DFT results

Within DFT (PBE), Al substituting for Sn in CaSnSiO5 (C2/c) (1 out of 4) is found to have an a of 6.724 angstrom, a unit-cell parameter b of 8.924 angstrom, a cell length c of 7.221 angstrom, a mean distance between the dopant and its 6 nearest neighbours of 1.932 angstrom and a per-atom volume change ΔV/V_0 of -2.532 %.
Within DFT (r2SCAN), Co substituting for Si (site 2 of 3) in Ge2Si3 (C2/m) (8.33% Co) is found to have an a of 20.05 angstrom, a unit-cell parameter b of 3.903 angstrom, a cell length c of 5.502 angstrom, a mean distance between the dopant and its 4 nearest neighbours of 2.263 angstrom and a per-atom volume change ΔV/V_0 of -1.618 %.
Within DFT (PBEsol), Cs2ScAsSe (P-6m2) is found to have a mean atomic volume of 38.9 Å³/atom.
The (0001) surface of alpha-quartz GeO2 (P3121) (13.4 Å film) was studied in DFT (PBE), where its mean NN distance equals 1.773 angstrom, its height difference between the highest and lowest nuclei in the film equals 10.91 angstrom and its shortest interatomic distance equals 1.764 angstrom.
Within DFT (PBEsol), the (001) surface of rock-salt LaAs (Fm-3m) (15.3 Å film) is found to have a mean NN distance of 3.011 angstrom, a height difference between the highest and lowest nuclei in the film of 12.16 angstrom and a shortest interatomic distance of 2.971 angstrom.
S substituting for P (site 2 of 2) in Ga2PAs (Cm) (25% S) was studied in PBEsol+D3(BJ), where its computed ε(lowest unoccupied) − ε(highest occupied) equals 0.000 eV.
InGa3AlAs5 (P1) was studied in DFT (PBE), where its a equals 4.131 angstrom, its unit-cell parameter b equals 5.839 angstrom and its cell length c equals 10.93 angstrom.
Within DFT (PBEsol), CaCu5-type lanthanum pentanickel (P6/mmm) is found to have a formation energy of -0.26 eV/atom. When LaNi5 (P6/mmm) is measured, the formation enthalpy is -159 kJ/mol (298 K, aluminium solution calorimetry).
Within PET-MAD-S 1.6+D3(BJ) (machine-learned potential), an ultrathin sheet of Hf3TiS8 (P2/m) (number of layers: 2) is found to have an energy of cleavage of 0.39 J/m2.
Within PBEsol+D3, an ultrathin sheet of BiSbI6 (R3) (number of layers: 2) is found to have an E_vac − E_CBM of 3.77 eV.
Within DFT (LDA), BaCdAsF (P4/nmm) (remark: doubtful: it includes the strain energy of another functional's geometry) is found to have a formation energy of -1.93 eV/atom.
lonsdaleite germanium was studied in PW91, where its computed energy gap equals 0.00 eV.
A neutral missing P atom in zinc-blende aluminum phosphide (54 atoms per supercell) was studied in DFT (PBE), where its average outward relaxation of the first-neighbor shell around the defect equals -0.144 angstrom and its maximum host-atom displacement equals 0.144 angstrom.
A neutral missing S atom (next to 3 Mo) in TiMoS4 (P-6m2) (supercell size: 24 atoms, reference: pure elements) was studied in PET-MAD-S 1.6 (machine-learned potential) (remark: doubtful: it includes the strain energy of another functional's geometry), where its formation enthalpy equals 3.06 eV.
LaHg2 (P6/mmm) was studied in revPBE, where its density of states within about 0.2 eV of the Fermi energy equals 0.696 states/eV per atom and its mean Fermi speed equals 5.488 10⁵ m/s.
Within DFT (PBE), MgCd4S4Te (I-4m2) is found to have a softest optical mode frequency at q = 0 (negative if unstable) of 27.87 cm-1.
Within DFT (PBE), neutral N in an interstitial position in SrAl2Si2 (P-3m1) (supercell size: 45 atoms, reference: pure elements) is found to have a formation enthalpy of -0.07 eV.
An ultrathin sheet of SnSSe (P63mc) (thickness 1 layer) was studied in LDA (VWN), where its computed energy gap equals 0.87 eV. Experimentally, SnSSe (alloy, P-3m1) has a band gap of 1.59 eV (nanostructure, diffuse reflectance).
crocoite (lead chromate) was studied in AM05, where its computed E_g^dir equals 1.867 eV. As measured, it has a band gap of 2.3 eV.
Within DFT (PBEsol), CoSi (Pnma) is found to have a formation energy of -0.60 eV/atom. As measured, CoSi (P213) has a formation enthalpy of -100.4 kJ/mol (298 K).
Li3Ga2AlS3O3 (P1) was studied in PBE0@PBE, where its computed energy gap equals 4.25 eV.
Ge4SnSiN8 (Pm) was studied in PET-OMAD-S (machine-learned potential), where its bulk modulus B equals 142 GPa.
A (110)-oriented surface of rock-salt sodium chloride (Fm-3m) (4.0 Å thick layer) was studied in HSE06@PBE, where its VBM depth below vacuum equals 7.59 eV. In the lab, NaCl (Fm-3m) shows an ionisation energy of 8.54 eV (photoelectric threshold).
I substituting for Se (site 1 of 4) in WMoSe2Te2 (Pm) (12.5% I substitution) was studied in optB88-vdW (remark: doubtful: the average over energy may be far from the value at the Fermi level itself, and can even change the other way), where its density of states within about 0.4 eV of the Fermi energy equals 0.327 states/eV per atom.
Within DFT (PBE), Pb4TeSe3 (R3m) is found to have a crystal density of 7.747 g/cm³, a mean NN distance of 3.032 angstrom, an a of 8.936 angstrom, a cell length c of 11.10 angstrom and an avg. distance from Pb to its 3 NNs of 3.050 angstrom.
Within HSE06+D3(BJ), a (010)-oriented surface of In2GaAs2Sb (Imm2) (12.9 Å thick layer) is found to have a computed energy gap of 1.15 eV.
A neutral N-on-Cl antisite in H12CrN4Cl2I (C2/m) (40-atom cell, from the pure elements) was studied in SevenNet-l3i5 (machine-learned potential) (remark: doubtful: it relaxed to a cell whose proportions differ from the given one's by over 8%), where its formation enthalpy equals 3.85 eV.
Within DFT (LDA), a (001)-oriented surface of FeB-type titanium monosilicide (9.9 Å thick layer) is found to have a mean NN distance of 2.429 angstrom, a height difference between the highest and lowest nuclei in the film of 9.040 angstrom and a shortest interatomic distance of 2.350 angstrom.
Within PET-OMAD-S (machine-learned potential), ZnHgIn4S8 (F-43m) is found to have a mean atomic volume of 22.1 Å³/atom.
Within r2SCAN+rVV10, Sb substituting for Sn (next to 2 S and 4 Se) in a sheet of Sn2GeSSe5 (1 out of 6) (remark: doubtful) is found to have a vacuum work function of 5.69 eV.
The (11-20) surface of Al2NP (P3m1) (6.9 Å film) was studied in DFT (PBEsol), where its VBM depth below vacuum equals 5.31 eV.
Within vdW-DF-cx, a neutral C-on-W antisite defect (site 2 of 2) in WSiC2 (P3m1) (32 atoms per supercell) is found to have a density of states within about 0.4 eV of the Fermi energy of 0.300 states/eV per atom.